Simulation summary

Al<sub>2</sub>CrMnV<sub>4</sub> (space group P-4m2), 1 + 1 superlattice | PET-OMat-S (machine-learned potential) | atomic volume: 13.1 Å3/atom
niobium(IV) selenide (space group R-3m) | rVV10 | atomic volume: 22.9 Å3/atom [observed: NbSe2 (P-6m2): volume = 21.56 Å³/atom (diffraction)]
GeLa<sub>4</sub>PTe<sub>2</sub> (space group Cmmm) | PBEsol | atomic volume: 30.4 Å3/atom
Ca2Pt2Zn (space group Immm) | TM (remark: doubtful: it includes the strain energy of another functional's geometry) | formation energy: -0.72 eV/atom
ordered Cd<sub>0.5</sub>Hg<sub>0.5</sub>Ru<sub>2</sub>P (space group C2/m), 2 + 2 superlattice | PBEsol | formation energy: -0.25 eV/atom
Ga2SSe2 (space group I41md) | MN12-L | optical absorption threshold at 10 per micron: 3.566 eV | reflectance (589 nm): 19.89 % | 589 nm refractive index: 2.609 | imaginary part of the refractive index at 589 nm: 0.023 | 193 nm refractive index: 2.168 | imaginary part of the refractive index at 193 nm: 2.132
ordered CaSn<sub>2</sub>Se<sub>1.5</sub>S<sub>1.5</sub> (space group P2/m), 1 + 1 superlattice | HSE06 | calculated density: 4.740 g cm⁻³ | mean distance to the closest neighbouring atom: 2.940 angstrom | a: 7.235 angstrom | unit-cell edge length b: 4.176 angstrom | unit-cell parameter c: 10.30 angstrom | interaxial angle β in the conventional cell: 90.01 deg
LiCu4In (space group F-43m) | TM | electronic density of states near the Fermi level (within about 0.4 eV): 0.440 states/eV per atom
Mo<sub>2</sub>Se<sub>4</sub>Te<sub>4</sub>TiV (space group P3m1), 2 + 2 superlattice | rev-vdW-DF2 | atomic volume: 23.1 Å3/atom
ordered Hf<sub>0.5</sub>Ti<sub>0.5</sub>Fe<sub>4</sub>Zn (space group P-4m2), 1 + 1 superlattice | PBEsol (remark: doubtful) | electronic density of states near the Fermi level (within about 0.4 eV): 0.818 states/eV per atom | spin polarization ratio near the Fermi energy: -2.04 % | largest single-site spin moment (m<sub>max</sub>): 1.589 Bohr magnetons
CrMoP<sub>2</sub> (space group P-6m2), 4 + 4 superlattice | r²SCAN+rVV10 | electronic density of states near the Fermi level (within about 0.4 eV): 0.491 states/eV per atom
AuC<sub>4</sub>CuRb<sub>2</sub> (space group P4/mmm), 2 + 2 superlattice | HSE06 | median optical transition energy E<sub>med</sub>: 6.352 eV
AsGd<sub>2</sub>O<sub>8</sub>V (space group I-4m2), 1 + 1 superlattice | PBEsol | bulk elastic modulus: 131 GPa
MgAlGaSe4 (space group P2), 2 + 2 superlattice | PBEsol | atomic volume: 24.9 Å3/atom
ordered Ba<sub>0.5</sub>Sr<sub>0.5</sub>Cu<sub>3</sub>Si (space group P-4m2), 1 + 1 superlattice | SevenNet-0 (machine-learned potential) | formation energy: -0.23 eV/atom
AgAu<sub>3</sub>Cu<sub>3</sub>In (space group P-6m2), 3 + 3 superlattice | TM (remark: doubtful: it includes the strain energy of another functional's geometry) | formation energy: -0.01 eV/atom